[DFT-HSE06] tetragonal PdNiSi2 in No. 99: formation energy = -0.5 eV/atom
[MACE-MPA-0 (machine-learned potential)] FeCo2Ge4 in C2/m, +2.4% biaxial strain in the (001) plane: energy relative to the unstrained cell = 7.740 meV/atom, mean in-plane stress, positive in tension = 3.382 GPa
[MACE-MPA-0 (machine-learned potential)] SbB7P6As2 in P3m1: lowest optical phonon at the zone centre (negative if imaginary) = 22.51 cm⁻¹
[DFT-PBEsol] monoclinic Sn5Y4Ge in No. 12: density of states within about 0.2 eV of the Fermi level = 0.482 states/eV per atom
[r2SCANh] rhombohedral TiZrO4 in No. 166: calculated smallest direct gap = 3.107 eV; vs observed: TiZrO4 (alloy, Pbcn): band gap 3.65 eV (diffuse reflectance at room temperature)
[LAK] tetragonal AlCo2Ti in No. 123: density of states within about 0.2 eV of the Fermi level = 0.752 states/eV per atom, mean Fermi velocity = 2.634 10⁵ m/s
[MACE-MPA-0 (machine-learned potential)] SnCd3SSe3 in I4mm (remark: without LO-TO splitting): highest zone-center phonon frequency = 187 cm-1
[SG4] tetragonal PbSnBeMgP4 in No. 82: volume = 22 Å³/atom
[DFT (LDA)] Ga5Al2P4Sb3 in R3m (remark: doubtful: it includes the strain energy of another functional's geometry): formation energy = -0.2 eV/atom
[PET-OMAD-S (machine-learned potential)] PtS in P42/mmc, -0.75% biaxial strain in the (001) plane: energy relative to the unstrained cell = 0.886 meV/atom, mean in-plane stress, positive in tension = -1.036 GPa
[DFT (LDA)] Zr4Si2CN in P-3m1: calculated band gap = 0.0 eV
[PET-MAD-S 1.6 (machine-learned potential)] AgAlSe2 in I4/mcm: volume = 22 Å³/atom; vs observed: AgAlSe2 (I-42d): volume 23.83 Å³/atom (diffraction)
[DFT-PBEsol] monoclinic FeCo in No. 12: formation energy = 0.1 eV/atom
[MACE-MPA-0 (machine-learned potential)] tetragonal Y2SO6 in No. 121: bulk modulus = 125 GPa
[DFT-PBEsol] rhombohedral Ni3IrTa3Si5 in No. 160: density of states within about 0.4 eV of the Fermi level = 0.439 states/eV per atom
[PET-MAD-S 1.6 (machine-learned potential)] tetragonal GaRu2V in No. 131: shear modulus (Hill average) = 94.81 GPa, Young's modulus (Hill average) = 247.2 GPa, highest zone-centre vibration of the computed cell = 345.4 cm⁻¹, energy relative to the Fm-3m order = 86.40 meV/atom, Poisson's ratio (Hill average) = 0.303, longitudinal speed of sound in a polycrystal = 5.807 km/s